formula; symmetry; system; method; result; observed
Sn2OFBr; Cmme, #67; -; HISS; "calculated smallest direct gap 3.046 eV; hole mass (harmonic mean over directions) 1.285 m_e"; -
(110) ordered HgSe0.5Te0.5 surface; Pmn21, #31; 4.0 Å film; HSE06; calculated smallest direct gap 2.644 eV; -
(001) titanium diselenide surface; Fd-3m, #227; 5.0 Å film; HISS; calculated smallest direct gap 1.837 eV; TiSe2 (P-3c1): band gap = 0.09 eV (film, 3 layers, 10 K, ARPES)
(100) ordered Cd0.6Zn0.4S surface; C2, #5; 8.9 Å film; PBEsol; calculated smallest direct gap 1.367 eV; -
(110) chalcopyrite silver indium selenide surface; -; 8.6 Å film; HSE06; calculated smallest direct gap 1.986 eV; bulk AgInSe2 (I-42d): band gap = 1.19 eV (optical transmission edge)
SrZnBiH; P3m1, #156; -; HSE06; calculated smallest direct gap 1.065 eV; -
(111) antifluorite dimagnesium carbide surface; -; 9.4 Å film; HSE12s; calculated smallest direct gap 1.176 eV; -
(100) FrRb4H5 surface; Immm, #71; 6.4 Å film; HSE06; calculated smallest direct gap 2.583 eV; -